According to PBEsol, TaNb2CN2 in Immm, no. 71 (+1.5% uniaxial strain parallel to [010]) has a volume of 10.8 Å³/atom.
According to PBE, Mg10GeBi in C2 has a volume of 22.9 Å³/atom.
According to PBE+U, SrCr2O4 (strontium chromium oxide) in Pmn2_1, no. 31 has a volume of 13.1 Å³/atom. In the lab, SrCr2O4 (Pmmn) shows a volume of 12.51 Å³/atom (diffraction).
According to PBEsol, TiWN2 (titanium tungsten nitride) in R-3m, no. 166 (pressurized to 3 GPa) has a volume of 9.5 Å³/atom.
According to revTPSS, In2GaPSb2 in I-4m2 (+2% uniaxial strain along [001]) has a volume of 30.0 Å³/atom.
At the PBEsol level, Cs2S (caesium sulfide) in P6_3/mmc, no. 194 shows a volume of 36.3 Å³/atom. When Cs2S (Pnma) is measured, the volume is 39.93 Å³/atom (diffraction).
At the LDA level, ordered MoS1.5Te0.5 in P3m1, no. 156 (+0.75% uniaxial strain parallel to [0001]) shows a volume of 18.7 Å³/atom.
According to r2SCAN, PtSb (platinum antimonide) in F-43m, no. 216 has a volume of 26.3 Å³/atom. Experiment gives PtSb (P63/mmc) a volume of 20.20 Å³/atom (diffraction).
At the PBEsol level, ordered InAs0.6Sb0.4 in I-4m2, no. 119 (-1.6% (001) biaxial strain) shows a volume of 30.3 Å³/atom.
According to PET-OMAD-S (machine-learned potential), wurtzite InN in P63mc has a volume of 15.5 Å³/atom. As measured, it has a volume of 15.39 Å³/atom (diffraction).
At the AM05 level, KMgSb (potassium magnesium antimonide) in P4/nmm, no. 129 shows a volume of 31.9 Å³/atom. As measured, it has a volume of 31.65 Å³/atom (diffraction).
According to MACE-MPA-0+D3(BJ) (machine-learned potential), AgAl5Se8 (silver aluminum selenide) in F-43m, no. 216 (-1.5% (001) biaxial strain) has a volume of 21.3 Å³/atom.
At the SevenNet-0 (machine-learned potential) level, the Co-Ni-Al compound CoNiAl in F-43m, no. 216 shows a volume of 13.7 Å³/atom.
According to PET-MAD-S 1.6 (machine-learned potential), In2WO6 (indium tungsten oxide) in P4_2/mnm, no. 136 (-1% (001) biaxial strain) has a volume of 12.1 Å³/atom.
According to r2SCAN, Pb2HfSnO6 in P4mm (P4mm order with 67% unlike pairs) has a volume of 13.9 Å³/atom.
According to PBE, the Ho-Mn-Pb compound Ho11Mn4Pb9 in Cmmm, no. 65 has a volume of 25.6 Å³/atom.
At the vdW-DF-C09 level, ordered W0.5Mo0.5Se2 in P-6m2, no. 187 shows a volume of 20.2 Å³/atom.
According to PET-OMat-S (machine-learned potential), the Ru-Fe compound RuFe6 in C2/m, no. 12 (+3% uniaxial strain parallel to [010]) has a volume of 12.2 Å³/atom.
According to LDA, Ga3AlAs4 in Cm (-4.5% biaxial strain in the (010) plane) has a volume of 21.1 Å³/atom.
At the PBE+D3 level, CuBiS3 (copper bismuth sulfide) in R-3c, no. 167 (pressurized to 6 GPa) shows a volume of 18.9 Å³/atom.
At the r2SCAN level, PbB2SnO6 in R-3, no. 148 shows a volume of 12.1 Å³/atom.
According to Stillinger-Weber (force field), Hg5S3Se2 in R3m has a volume of 26.3 Å³/atom.
At the LDA level, PbHfO3 (lead hafnate) in R3m, no. 160 (+2% (0001) biaxial strain) shows a volume of 14.1 Å³/atom. In experiments on unstrained PbHfO3 (Pbam), the volume is 13.97 Å³/atom (diffraction).
According to PBE, ordered Ta1.5Nb0.5O5 in Pmm2, no. 25 (+4.5% uniaxial strain parallel to [001]) has a volume of 13.0 Å³/atom.